formula  space group  system  expt.  functional  remark  ΔEf [eV atom⁻¹]
Hf4TiSe10  C2/m  sheet, 1 layer  -  r2SCAN+D3(BJ)  -  -1.4
CrGaO3  R3c  -  -  LAK  doubtful: it includes the strain energy of another functional's geometry  -2.3
CoCu2  I4/mmm  -  -  PBEsol  -  0.1
ordered Ga1.5Al0.5AsN  Pm  -  -  PBE  doubtful: it includes the strain energy of another functional's geometry  -0.4
K2O3Zn2  P21/c  -  -  PBE+D3(BJ)  -  -1.4
FeS2Se2Ti2  C2/m  -  -  PBEsol  -  -1.1
Mo3NbSe5Te3  P3m1  -  -  LDA  doubtful: it includes the strain energy of another functional's geometry  -0.6
ordered Sn0.6Si0.1Ge0.3  Pm  -  -  PBEsol  -  0.1
ClNZn2  R3m  -  -  LDA  doubtful: it includes the strain energy of another functional's geometry  -0.5
ordered CaHf0.5Zr0.5Te3  P21/c  -  -  PET-MAD-S 1.6 (machine-learned potential)  -  -1.3
ordered Sc0.6Al0.2In0.2N  Imm2  -  -  PET-OMat-S (machine-learned potential)  -  -1.3
beta-N4Si3  P63/m  -  formation enthalpy = -828 kJ/mol, or -1.226 eV/atom (powder, 298.15 K, fluorine combustion calorimetry)  LDA  doubtful: it includes the strain energy of another functional's geometry  -1.4
ordered Sn0.25Ge0.375Si0.375  R3m  -  -  LDA  -  0.1
ordered Hf0.75Zr0.125Ti0.125N  Fm-3m  -  -  PBEsol  doubtful: it includes the strain energy of another functional's geometry  -1.9
LiBeP  P4/nmm  -  -  r²SCAN  doubtful: it includes the strain energy of another functional's geometry  -0.7
Al2GaO6Sc  R3  -  -  PBE  doubtful: it includes the strain energy of another functional's geometry  -2.8
ordered In0.5Ga0.5Se  Pmn21  -  -  PBE+D3(BJ)  -  -0.5
Nb3CN2  Immm  -  -  PET-MAD-S 1.6 (machine-learned potential)  -  -1.0
ordered In0.5Ga0.5P0.25As0.75  C2  -  -  revPBE  doubtful: it includes the strain energy of another functional's geometry  -0.3
SiGe  P3m1  -  -  PBE  -  0.0
CoAgCu2  P-6m2  -  -  PBEsol  -  0.2
Ge2Si2TaW  Amm2  -  -  PBEsol  -  -0.3
InSb3Te6  Cm  2D sheet, 1L  -  PBE+D3(BJ)  -  -0.1
Cu3NiRu  I4mm  -  -  PBEsol  -  0.2